Calculated properties

formula, space group, system, expt., method, result
HfWTi2Si4, Pmm2, P = 9 GPa, -, hybrid DFT (HSE06), electronic density of states near the Fermi level (within about 0.2 eV) 0.331 states/eV per atom
B8AsP3Sb4, C2, -, -, PET-OMAD-S (machine-learned potential), VRH shear modulus G 94.15 GPa; VRH-averaged elastic modulus E 226.9 GPa; Hill-averaged Poisson ratio 0.205; empirical-model Hv 14.22 GPa; longitudinal wave velocity of the polycrystalline aggregate 6.933 km s⁻¹; polycrystalline shear wave velocity 4.223 km s⁻¹
Ag2AlFeCl6I2, P1, ferromagnetic, -, DFT (r2SCAN), max. atomic spin moment ms 3.829 μ_B
C6H9BrN2S2, C2/c, -, "volume = 11.80 Å³/atom (291 K, diffraction)", rVV10, volume 11.3 Å^3/atom